First-principles data

* C15 CaIr$_2$ (Fd$\bar{3}$m, no. 227): DFT (r2SCAN) cell volume per atom 17.8 Å^3/atom
* NaTa$_4$Bi (P4/nmm, no. 129): DFT (r2SCAN) cell volume per atom 21.8 Å^3/atom
* TaS$_3$ (C2/m, no. 12): r2SCAN+rVV10 cell volume per atom 19.1 Å^3/atom; vs expt.: TaS3 (P21/m): volume = 18.55 Å³/atom (293 K, diffraction)
* Ni$_5$Ge$_2$Si$_3$ (P2$_1$/c, no. 14): DFT (r2SCAN) cell volume per atom 12.4 Å^3/atom
* NaCuO$_2$ (Cmcm, no. 63): DFT (r2SCAN) cell volume per atom 12.9 Å^3/atom; vs expt.: NaCuO2 (C2/m): volume = 11.45 Å³/atom (diffraction)
* CsSbSe$_2$ (P$\bar{1}$, no. 2): r2SCAN+rVV10 cell volume per atom 35.5 Å^3/atom; vs expt.: CsSbSe2 (P21/c): volume = 35.65 Å³/atom (diffraction)
* PbFe7Sc15InS32 (Cm): DFT (r2SCAN) cell volume per atom 21.1 Å^3/atom
* rock-salt TiN (Fm-3m): DFT (r2SCAN) cell volume per atom 9.5 Å^3/atom; vs expt.: volume = 9.51 Å³/atom (diffraction)
* Sr$_2$MgIn$_3$ (Fmmm, no. 69): r2SCAN+rVV10 cell volume per atom 29.7 Å^3/atom
* NaGdZn6Ni12O32 (Cm): r2SCAN+U cell volume per atom 10.0 Å^3/atom
* LiY$_2$Rh$_2$ (P4/mbm, no. 127): DFT (PBEsol) cell volume per atom 20.1 Å^3/atom
* Zn$_7$CoSe$_8$ (F$\bar{4}$3m, no. 216): DFT (r2SCAN) cell volume per atom 22.6 Å^3/atom
* KBiO$_3$ (R$\bar{3}$, no. 148): hybrid DFT (HSE06) cell volume per atom 17.1 Å^3/atom
* LaCeO$_2$ (P$\bar{4}$m2, no. 115): DFT (r2SCAN) cell volume per atom 21.6 Å^3/atom
* orthorhombic BiCrO$_3$: hybrid DFT (HSE06) cell volume per atom 11.5 Å^3/atom; vs expt.: BiCrO3 (C2/c): volume = 11.77 Å³/atom (50 K, diffraction)
* Rh$_3$PdIn$_4$ (I4/mmm, no. 139): r2SCAN+rVV10 cell volume per atom 16.5 Å^3/atom
* Lu$_3$TaV$_7$SiO$_{24}$ (P1, no. 1): hybrid DFT (HSE06) cell volume per atom 11.5 Å^3/atom
* Cs$_2$ZnSnS$_4$ (C2, no. 5): r2SCAN+rVV10 cell volume per atom 31.6 Å^3/atom
* Sr$_{15}$LaTi$_7$IrO$_{32}$ (Pm, no. 6): r2SCANh cell volume per atom 13.5 Å^3/atom
* ZnIn$_2$SnP$_4$ (I$\bar{4}$2m, no. 121): r2SCAN+rVV10 cell volume per atom 23.9 Å^3/atom
* Ti(CN$_2$)$_2$ (Pbcn, no. 60): r2SCAN+rVV10 cell volume per atom 13.4 Å^3/atom
* K$_2$Se$_2$ (P$\bar{6}$2m, no. 189): r2SCAN+rVV10 cell volume per atom 33.8 Å^3/atom
* BeSnN2 (Pna21): r2SCAN+rVV10 cell volume per atom 10.9 Å^3/atom
* CsNi2SiO3(AsO4) (R-3): r2SCAN+U+rVV10 cell volume per atom 12.8 Å^3/atom
* CsZnAsO4 (P21/c): DFT (r2SCAN) cell volume per atom 17.9 Å^3/atom
* NiTh2N3 (Immm): DFT (r2SCAN) cell volume per atom 14.2 Å^3/atom
* KNaLa$_2$Ag(BO$_3$)$_3$ (Ima2, no. 46): DFT (r2SCAN) cell volume per atom 13.2 Å^3/atom
* CrMo$_2$O$_6$ (P4$_2$/mnm, no. 136): r2SCAN+U cell volume per atom 10.9 Å^3/atom
* La$_{11}$AgNb$_4$O$_{28}$ (P1, no. 1): hybrid DFT (HSE06) cell volume per atom 14.8 Å^3/atom
* HfB2O5 (C2/c): DFT (r2SCAN) cell volume per atom 10.4 Å^3/atom
* BeSi4O9 (Ccc2): DFT (r2SCAN) cell volume per atom 12.4 Å^3/atom
* Mg$_3$V$_2$O$_8$ (Cmce, no. 64): hybrid DFT (HSE06) cell volume per atom 11.0 Å^3/atom